Computed values

| compound | space group | theory | volume [Å³ per atom] | experiment |
|---|---|---|---|---|
| chabazite-type AlPO₄ | - | r2SCAN+rVV10 | 22.8 | AlPO4 (P3121): volume = 12.86 Å³/atom (diffraction) |
| HfZn₂Sr₂N₄ | R3̄m | r²SCAN | 13.7 | - |